DFT results

Formula; Space group; Functional; Modulus of rigidity [GPa]; Modulus of elasticity in tension [GPa]; measured
antifluorite Mg2Ge; Fm-3m; r²SCAN; 50; 115; shear modulus = 46.9 GPa (single crystal, isotropic average of measured single-crystal elastic constants)